Compound & Space group & System & measured & Functional & Result \\
\hline
Hg$_4$As$_3$P$_5$ & P1 & - & - & HSE06 & calculated minimum direct band gap 1.38 eV \\
ZnGaAlGeN$_4$ & I$\bar{4}$ & - & - & HSE06 & calculated minimum direct band gap 3.42 eV \\
Zn$_9$Ga$_4$Te$_{11}$ & Pmm2 & - & - & HSE06 & calculated minimum direct band gap 0.91 eV; calculated energy gap including spin-orbit interaction 0.90 eV \\
Li$_2$Si(CN$_2$)$_3$ & R$\bar{3}$c & - & - & r²SCANh & calculated minimum direct band gap 4.67 eV; density 2.34 g/cm^3; energy relative to competing phases 124 meV per atom \\
ZnTlAlSiAs$_4$ & I$\bar{4}$ & - & - & HSE06 & calculated minimum direct band gap 1.43 eV \\
InSi2P & Pmn21 & - & - & r²SCANh & calculated minimum direct band gap 1.45 eV; density 3.72 g/cm^3; energy relative to competing phases 47 meV per atom \\
Ruddlesden-Popper dibarium stannate & I4/mmm & - & - & HSE06 & calculated minimum direct band gap 4.72 eV \\
Na$_3$Au$_5$S$_4$ & Ccce & - & - & HSE06 & calculated minimum direct band gap 2.98 eV \\
Ag2TiO3 & P63 & - & - & r²SCAN+U & calculated minimum direct band gap 1.50 eV; calculated energy gap including spin-orbit interaction 1.39 eV \\
sodium iodide & P6$_3$/mmc & no spin & NaI (Fm-3m): band gap 5.9 eV (at an uncertain temperature) & r2SCAN & calculated minimum direct band gap 4.19 eV \\
Bi$_4$GeTe$_7$ & P$\bar{3}$m1 & - & band gap 0.21 eV (electrical resistivity) & HSE06 & calculated minimum direct band gap 1.15 eV \\
PbGe3O8 & Cmmm & - & - & HSE06 & calculated minimum direct band gap 2.20 eV; calculated energy gap including spin-orbit interaction 2.22 eV \\
BaSrMg2Zn2P4 & P-3m1 & - & - & HSE06 & calculated minimum direct band gap 2.08 eV \\
SnGeSi4 & P2/m & - & - & HSE06 & calculated minimum direct band gap 0.65 eV \\
Cu$_2$HgSiS$_4$ & I$\bar{4}$2m & - & Cu2HgSiS4 (wurtz-stannite, Pmn21): density 5.218 g/cm³ (300 K, X-ray) & HSE06 & calculated minimum direct band gap 1.65 eV; density 5.15 g/cm^3; energy relative to competing phases -29 meV per atom \\
BeSiAs$_2$ & P$\bar{4}$2c & - & - & r2SCAN & calculated minimum direct band gap 1.14 eV \\
aluminium thiophosphate & P$\bar{4}$2c & - & - & HSE06 & calculated minimum direct band gap 4.12 eV \\
Sn$_4$O$_7$ & P2$_1$/c & - & - & HSE06 & calculated minimum direct band gap 1.44 eV \\
GaAl4Sb5 & Imm2 & - & Al0.8Ga0.2Sb (alloy, F-43m): band gap 1.49 eV (300 K, cast ingot, p-type 8.6e17 to 2.8e18 cm-3, optical) & r²SCAN+rVV10 & calculated minimum direct band gap 1.52 eV \\
Fe3RuS8 & P2/m & - & - & HSE06 & calculated minimum direct band gap 2.26 eV \\
InGaTe$_2$ & P6$_3$mc & - & - & r2SCAN & calculated minimum direct band gap 0.77 eV \\
InGaN$_2$ & I$\bar{4}$2d & - & In0.5Ga0.5N (alloy, wurtzite, P63mc): band gap 1.75 eV (film, 295 K, optical absorption) & HSE06 & calculated minimum direct band gap 1.53 eV; density 6.65 g/cm^3; energy relative to competing phases 73 meV per atom \\
InSbSe & P2/m & - & - & HSE06 & calculated minimum direct band gap 1.09 eV \\
SrCaVMoO$_6$ & P2$_1$ & - & - & r²SCAN+U & calculated minimum direct band gap 0.97 eV \\
CdZnSn2GeTe5 & R3m & - & - & r2SCAN & calculated minimum direct band gap 0.93 eV; calculated energy gap including spin-orbit interaction 0.71 eV \\
Y$_3$O$_4$Br & Cmcm & - & - & HSE06 & calculated minimum direct band gap 5.44 eV \\
bismuth disulfide & C2/m & - & - & HSE06 & calculated minimum direct band gap 1.73 eV \\
diphosphorus trisulfide & P2$_1$/c & - & - & HSE06 & calculated minimum direct band gap 3.20 eV \\
Ge$_3$SiO$_4$Se$_4$ & P$\bar{4}$ & - & - & HSE06 & calculated minimum direct band gap 2.91 eV \\
Ba$_2$ReO$_5$ & Pnma & - & - & HSE06 & calculated minimum direct band gap 1.42 eV \\
magnesium ditelluride & Pnnm & - & - & HSE06 & calculated minimum direct band gap 1.43 eV \\
Mg$_2$Mn$_3$O$_8$ & R$\bar{3}$m & - & - & HSE06 & calculated minimum direct band gap 3.86 eV; density 4.34 g/cm^3; energy relative to competing phases -17 meV per atom \\